Calculated properties

compound & symmetry & case & functional & remark & result & experiment \\
\hline
IrNi$_{3}$Si$_{8}$ & Cmmm & - & GFN1-xTB (tight binding) & - & cell volume per atom 15.4 Å3/atom & - \\
ZrS$_{2}$ (zirconium disulphide) & - & 2D sheet & GFN1-xTB (tight binding) & without LO-TO splitting & highest-frequency Γ mode without LO–TO splitting 283 cm^-1 & - \\
WSeTe & - & 2D sheet, under an in-plane biaxial strain of +4.5% & r²SCAN & without LO-TO splitting & highest-frequency Γ mode without LO–TO splitting 267 cm^-1 & - \\
Li$_{2}$PdP$_{2}$O$_{7}$ & Imma & - & rSCAN & - & calculated band-gap energy 1.18 eV & - \\
WSSe & P$\bar{6}$m2 & - & HSE03 & - & calculated band-gap energy 1.13 eV & WSSe (P3m1): optical gap 1.84 eV (film, 1 layer, photoluminescence band centre) \\
TiGeSiO$_{6}$ & P2 & uniaxial strain ∥ [001]: -2.4% & PBE0 & - & calculated direct gap E$_{g}$,dir 6.830 eV & - \\
Rb4GaVF12 & P-3m1 & +1.5% uniaxial strain along [0001] & PET-MAD-S 1.6 (machine-learned potential) & - & cell volume per atom 16.6 Å3/atom & - \\
MnFe2 & C2/m & +0.75% biaxial strain in the (001) plane & GGA-PBEsol & - & electronic density of states near the Fermi level (within about 0.4 eV) 1.170 states/eV per atom; max. atomic spin moment m$_{s}$ 1.490 μ_B; avg. in-plane stress (+ = tension) 3.891 GPa & - \\
YNi2B2C & I4/mmm & -3% uniaxial strain along [001], other dimensions held & GGA-PBE & - & ⟨d$_{NN}$⟩ 1.844 Å; minimum first-shell distance around Y 2.507 Å; d$_{max}$ from Y to its first coordination shell 2.507 Å & - \\
InTe (indium(II) telluride) & - & 2D sheet, under an in-plane biaxial strain of +1% & PBE0@PBE & - & ionization energy 6.06 eV & - \\
Al$_{2}$SeS & - & 2D sheet, under an in-plane biaxial strain of +2% & r²SCAN & - & ionization energy 6.09 eV & - \\
SnGeSi$_{2}$O$_{8}$ & Imm2 & (001) plane strained biaxially by -1% & rigid-ion Morse (force field) & - & total energy per atom referenced to zero strain 2.629 meV/atom; avg. in-plane stress (+ = tension) -4.452 GPa & - \\